1. rhombohedral InAl3Sb2As2 (space group R3m), -1.5% biaxial strain in the (0001) plane: HSE06 theoretical band gap 0.37 eV
2. hexagonal SnSSe (space group P63mc), +2% biaxial strain in the (0001) plane: GW (G₀W₀@PBE) theoretical band gap 1.30 eV [lab value: SnSSe (alloy, P-3m1): band gap = 1.59 eV (nanostructure, diffuse reflectance)]
3. tetragonal NbRhAu intermetallic (space group I4mm): PBEsol theoretical band gap 0.00 eV
4. rhombohedral YGa6As7 (yttrium gallium arsenide) (space group R3m): HSE06 theoretical band gap 1.17 eV
5. cubic Na9PTe3 (space group Pm-3m): DD-RSH-CAM theoretical band gap 1.80 eV
6. SnSi4O9 (space group C2): HSE06 theoretical band gap 4.54 eV
7. Ti2Pt3 (space group Cmcm), +2.4% uniaxial strain along [001], other dimensions held: r²SCAN theoretical band gap 0.00 eV
8. monoclinic Mn3Pt5 intermetallic (space group P2/m): HSE06 theoretical band gap 0.00 eV
9. orthorhombic Au7AgCuSn3 intermetallic (space group Imm2), +2.4% uniaxial strain along [010], other dimensions held: HISS theoretical band gap 0.00 eV
10. monoclinic MgNi2O3 (magnesium nickel oxide) (space group C2/m): HSE06 (remark: doubtful: two programs disagree under PBEsol) theoretical band gap 3.80 eV
11. hexagonal V4AuAlSi2 (vanadium gold aluminum silicide) (space group P-6m2): HSE06 theoretical band gap 0.00 eV
12. orthorhombic YGa intermetallic (space group Cmcm), +2% uniaxial strain along [100]: HSE12s theoretical band gap 0.00 eV
13. Zr2N2O (space group I4/mmm), +1% biaxial strain in the (100) plane: HSE06 theoretical band gap 2.79 eV
14. rhombohedral Li4CuBr5 (lithium copper bromide) (space group R3m), -1% uniaxial strain along [11-20]: PBEsol theoretical band gap 1.60 eV
15. rhombohedral GaBPAs (space group R3m), +2.4% biaxial strain in the (0001) plane, other dimensions held: HSE06 theoretical band gap 1.57 eV
16. AuSnBi (space group P-43m), on the lattice of AgSnBi: PBEsol theoretical band gap 0.00 eV
17. orthorhombic Ti2Sb2TeSe (space group Imm2): r²SCAN theoretical band gap 0.00 eV
18. tetragonal copper aluminum ditelluride (CuAlTe2) (space group I-42d), +3% biaxial strain in the (001) plane: PBEsol theoretical band gap 0.96 eV [lab value: unstrained CuAlTe2 (I-42d): band gap = 2.06 eV]
19. Au6Al (space group R-3), at 10 GPa: PBEsol+SOC theoretical band gap 0.00 eV
20. CoTeBr (space group P21/m), on the lattice of CoTeI: HSE06 theoretical band gap 1.44 eV
21. orthorhombic In2Ga3As2Bi3 (space group Imm2), on the lattice of In2Ga3As2Sb3: PBEsol theoretical band gap 0.00 eV
22. trigonal Hf3Zr6Ti3Fe2Se4 (space group P31m), at 3 GPa: PBEsol+DMFT theoretical band gap 0.00 eV
23. orthorhombic ZrCoGe (zirconium cobalt germanide) (space group Pnma), -0.5% biaxial strain in the (001) plane: HSE06 theoretical band gap 0.00 eV
24. NaAgSe (space group Cmme), on the lattice of NaAgS: DD-r²SCANH theoretical band gap 3.53 eV